Simulation summary

Q: What does OFR2 give for the (0001) surface of Pd2Se3 (R-3c) (8.2 Å film) (remark: doubtful: it includes the strain energy of another functional's geometry)?
A: The surface energy σ is 0.4 J/m2.

Task: estimate the DFT (PBEsol) result for the monoclinic Cs2TaBr2I4(110) surface (C2/m, No. 12) (19.3 Å film).
Answer: WF 3.8 eV

Q: What does DFT (r2SCAN) give for tetragonal Mg2Pt (I4/mcm, No. 140)?
A: The a-axis lattice constant is 6.319 Å and the c-axis length is 5.640 Å.
Experiment gives it a = 6.334, c = 5.621 Å (cell quoted from ICSD entry 245120).

Q: What does DFT (PBEsol) give for Sn substituting for Ga in MnCu2Ga (P4/mmm) (1 in 8)?
A: The density of states within about 0.4 eV of the Fermi energy is 0.427 states/eV per atom, the degree of spin polarisation around EF is -2.76 %, the net spin magnetisation per cell is 0.207 μ_B and the largest single-site spin moment (m_max) is 2.891 μ_B.

Task: estimate the HSEsol result for MgTbNi (Cmcm).
Answer: net magnetization 2.1 μB per atom

Q: What does hybrid DFT (HSE06) give for the orthorhombic MgB2C2(001) surface (Pnnm, No. 58) (9.7 Å film)?
A: The computed min. direct gap is 2.127 eV.

Q: What does DFT (r2SCAN) give for a Li_Hg center (site 1 of 2) in triclinic ordered Mg0.5Hg0.5Se (P1, No. 1) (1 in 8)?
A: The substitution energy is -0.7 eV.

Q: What does DFT (r2SCAN) give for the trigonal Co2NiSi3(11-20) surface (P-3m1, No. 164) (7.8 Å film)?
A: The WF is 4.9 eV.

Task: estimate the DFT (PBEsol) result for a neutral Al_Fe center in tetragonal FeAl2B2 (P4/mbm, No. 127) (40-atom cell, from the pure elements).
Answer: E_f 2.0 eV

Task: estimate the DFT (PBEsol) result for a neutral Sn vacancy in Mg2SnGeN4 (Pc) (32-atom cell).
Answer: average outward breathing displacement of the defect's nearest neighbours 0.239 Å and largest displacement magnitude among host-lattice atoms 0.309 Å

Q: What does hybrid DFT (HSE06) give for the sigma-dinickel diphosphate(010) surface (P2_1/c, No. 14) (14.7 Å film) (remark: not the ground state)?
A: The net magnetization is 0.4 μB per atom.

Task: estimate the DFT (PBEsol) result for the perovskite YGaO3(100) surface (Pnma, No. 62) (11.1 Å film).
Answer: conduction band minimum below the vacuum level 3.5 eV

Task: estimate the DFT (r2SCAN) result for the (10-10) surface of FeCo8Ni3 (P-31m) (11.1 Å film).
Answer: WF 4.5 eV

Q: What does MS-PBEl give for Br substituting for Te in Sc3As2Te (P63/mmc) (1 in 8) (remark: doubtful: it includes the strain energy of another functional's geometry)?
A: The substitution energy is 0.6 eV.

Q: What does DFT (PBEsol) give for the orthorhombic CoCuInBi(110) surface (Pmc2_1, No. 26) (16.1 Å film)?
A: The surface energy σ is 0.9 J/m2.

Q: What does AK13 give for rhombohedral LiBa3SrB3N6 (R-3m, No. 166) (remark: doubtful)?
A: The me* is 1.00 m_e.